Computed values

According to r2SCAN+SOC, La4Sc [R-3m] (remark: doubtful: it includes the strain energy of another functional's geometry) has a ΔHf of 0.05 eV/atom.
According to LDA, TiZnIr2 [P4/mmm] has a mean density of states in a window of roughly ±0.4 eV centred on EF of 0.191 states/eV per atom.
According to PBEsol+SOC, tetragonal SrHfPdAs2 [I-4m2, no. 119] has a mean density of states in a window of roughly ±0.2 eV centred on EF of 0.103 states/eV per atom.
According to r²SCAN, orthorhombic AlBNAs [Pmm2, no. 25] has a mass per unit volume of 4.330 g/cc, an average distance from each atom to its closest neighbor of 1.819 Å, a length of lattice vector a of 2.730 Å, a cell length b of 3.531 Å, a cell parameter along the c axis of 5.041 Å and a ⟨d⟩ from the As site to its 2 NNs of 2.167 Å.
At the r2SCAN+D4 level, GaSiO3 [P-31m] shows a static dielectric constant ε0 of 7.7.
At the r2SCAN+rVV10 level, orthorhombic In3Ga2P4As [Imm2, no. 44] (ε_biax = -1.5% in the (001) plane) shows an energy difference ΔE with respect to the unstrained lattice of 3.698 meV per atom and an average in-plane stress (σxx + σyy)/2 (tensile > 0) of -1.695 GPa.
At the HSE06 level, orthorhombic Nb3Ti2Mo [Amm2, no. 38] shows a ΔHf of 0.01 eV/atom.
According to r²SCAN, Sr2CuZn [R3m] (on the lattice of Sr2PtZn) has a mean density of states in a window of roughly ±0.2 eV centred on EF of 0.673 states/eV per atom and an average Fermi velocity of 5.224 10⁵ m/s.
According to HSE06, monoclinic Ba2Sr2AsSbCl2 [P2/m, no. 10] has a theoretical VBM–CBM gap of 1.55 eV.
At the PET-OMAD-S (machine-learned potential) level, tetragonal BeMgSi2As4 [I-42m, no. 121] shows a bulk modulus B of 69 GPa.
At the WC level, tetragonal WO3 [P-42_1m, no. 113] (ε_biax = +0.75% in the (001) plane) shows an energy difference ΔE with respect to the unstrained lattice of 1.011 meV per atom and an average in-plane stress (σxx + σyy)/2 (tensile > 0) of 1.317 GPa.
According to r²SCAN, orthorhombic SnPb5Si2 [Amm2, no. 38] has an atomic volume of 34.9 Å3/atom.
At the PET-OMAD-S (machine-learned potential) level, tetragonal Pt2CuAl3 [P4/mmm, no. 123] shows an atomic volume of 13.9 Å3/atom.
According to HSE06, orthorhombic Pt3Cu [Cmmm, no. 65] (remark: doubtful: it includes the strain energy of another functional's geometry) has a ΔHf of -0.18 eV/atom.
At the PET-OMat-S (machine-learned potential) level, 9R-BaSiO3 (ε_biax = -1.2% in the (11-20) plane) shows an atomic volume of 12.1 Å3/atom.
At the HSE06 level, rhombohedral Zr3VC2N2 [R-3m, no. 166] (remark: not the ground state; doubtful) shows a theoretical VBM–CBM gap of 0.00 eV.
At the rVV10 level, InAlSe3 [C2/m] shows a mh* (harmonic average over directions) of 0.920 m₀.
At the rVV10 level, SeS [P1] (-1.5% biaxial strain in the (010) plane) (remark: doubtful: it relaxed to a cell whose proportions differ from the given one's by over 8%) shows an energy difference ΔE with respect to the unstrained lattice of 2.022 meV per atom and an average in-plane stress (σxx + σyy)/2 (tensile > 0) of -0.852 GPa.
As measured, Au (Fm-3m) has a band gap of 0 eV (a metal, no gap). At the HSEsol level, hcp Au [P6_3/mmc, no. 194] shows a theoretical VBM–CBM gap of 0.00 eV.
At the evGW0@PBEsol level, tetragonal TlInSeCl6 [I-4, no. 82] shows a theoretical Eg^dir of 4.123 eV.
At the LDA level, rhombohedral ordered Ca2Si0.5Ge0.5 [R-3m, no. 166] (remark: without LO-TO splitting) shows a highest optical phonon frequency at Γ of 238 1/cm.
According to HSE06, monoclinic Al2InB2As5 [Cm, no. 8] has an atomic volume of 19.7 Å3/atom.
According to r²SCAN, orthorhombic Cu2CdSnS2Se2 [Fmm2, no. 42] (remark: without LO-TO splitting) has a highest optical phonon frequency at Γ of 314 1/cm.
According to r²SCAN, tetragonal Na2MoF5 [P4/mmm, no. 123] (remark: not the ground state) has a ΔHf of -2.58 eV/atom.
According to r2SCAN-L, monoclinic Cu2ZnSiSSe3 [Cm, no. 8] (ε_biax = +1.6% in the (001) plane) has a theoretical VBM–CBM gap of 0.68 eV.
At the MACE-MPA-0 (machine-learned potential) level, tetragonal YGaN2 [I-42d, no. 122] shows an atomic volume of 13.9 Å3/atom.
At the HISS level, monoclinic ZrMoSi2 [P2_1/m, no. 11] shows a theoretical VBM–CBM gap of 0.00 eV.
At the EAM (force field) level, tetragonal FePdCu2 [P4mm, no. 99] shows a lowest Γ-point phonon frequency excluding acoustic modes (imaginary reported as negative) of 116.7 1/cm.
At the r²SCAN level, monoclinic NiPtPd8Bi2 [C2/m, no. 12] (at 4.5 GPa) (remark: without LO-TO splitting) shows a highest optical phonon frequency at Γ of 208 1/cm.
According to SevenNet-0+D3(BJ) (machine-learned potential), monoclinic ordered InSe0.5S0.5 [P2/m, no. 10] has an arithmetic mean of the Voigt and Reuss shear moduli of 13.98 GPa, a Hill Young's modulus EH of 37.03 GPa, an ω_max(Γ) of the simulation cell of 275.4 1/cm, a ΔE_mix vs. R-3m InS and R-3m InSe of 3.969 meV per atom and a Poisson's ratio (Voigt–Reuss–Hill average) of 0.325.
According to PBEsol, MgPb4S5 [Immm] has a ΔHf of -0.71 eV/atom.
As measured, unstrained SiC (P63mc) has a volume of 10.34 Å³/atom (diffraction). According to GFN1-xTB (tight binding), 2H-SiC [P63mc] (-1.6% uniaxial strain along [1-100]) has an atomic volume of 11.2 Å3/atom.